Computed values

- ThMnCuGe2 (P42/mmc, no. 131): r2SCAN computed band gap 0.0 eV
- LaEuNi2O6 (Pmc21, no. 26): PBE average volume per atom 11 Å^3/atom
- BiCdO2I (Amm2): G0W0 with spin-orbit coupling computed band gap 2.8 eV [expt.: BiCdO2I (alloy, I4/mmm): band gap 2.52 eV (nanostructure, optical absorption edge)]
- Sr2TaMoO6 (I4/m, no. 87): r2SCAN+rVV10 average volume per atom 13 Å^3/atom
- LiCoFeO3 (C2/m): r2SCAN+U ΔEf -1.7 eV atom⁻¹
- Na5TlS4 (I-42d): r2SCAN net spin moment 0.0 μB/atom
- Ba2CaPoO6 (R-3): r2SCANh ΔEf -2.4 eV atom⁻¹
- SrCaOs4As4 (P4/mmm, no. 123), no spin: r2SCAN mass density 10.27 g/cc, crystal binding energy relative to isolated atoms 5.17 eV atom⁻¹, electronic density of states at the Fermi level N(EF) 0.38 per eV per atom
- In4SnTeS4 (R3m, no. 160): r2SCAN+rVV10 net spin moment 0.0 μB/atom
- Na2Pd3Se4 (Immm, no. 71): r2SCAN ΔEf -0.7 eV atom⁻¹
- GdZnAl (P63/mmc, no. 194): r2SCAN K0 73 GPa
- Pb4Fe2O7 (C2/m): r2SCAN+U computed band gap 2.1 eV
- Fe4RuRh3 (Im-3m, no. 229): r2SCAN ΔEf -0.2 eV atom⁻¹
- kanoite (MgMnSi2O6): r2SCAN+U ΔEf -2.9 eV atom⁻¹
- Hf3Te2S2Br4 (P2/m, no. 10): r2SCAN+rVV10 net spin moment 0.0 μB/atom
- LaBC7 (Ama2, no. 40): PBE net spin moment 0.0 μB/atom
- KSeH (P21/m, no. 11): r2SCAN computed band gap 3.3 eV
- BaNi2Sn2 (C2/m): r2SCAN net spin moment 0.0 μB/atom
- calcium hafnate (Pnma, no. 62): r2SCAN+rVV10 computed band gap 3.4 eV
- rubidium telluride (P63/m, no. 176): r2SCAN+rVV10 mass density 3.17 g/cc, crystal binding energy relative to isolated atoms 2.47 eV atom⁻¹ [expt.: Rb2Te (phase not stated): density 3.62 g/cm³ (pycnometric)]
- LiBaIn2Cl5 (P-42m, no. 111): r2SCANh computed min. direct gap 3.77 eV, mass density 3.07 g/cc, signed distance to the hull of all other phases (positive above) 137 meV/atom
- potassium auride (P63/mmc, no. 194): r2SCAN+rVV10 mass density 6.01 g/cc, signed distance to the hull of all other phases (positive above) 12 meV/atom, crystal binding energy relative to isolated atoms 2.63 eV atom⁻¹, electronic density of states at the Fermi level N(EF) 0.39 per eV per atom
- zirconium monohydride (P42/m, no. 84): r2SCAN net spin moment 0.0 μB/atom
- GdAgGe (P-62m, no. 189): r2SCAN ΔEf -0.7 eV atom⁻¹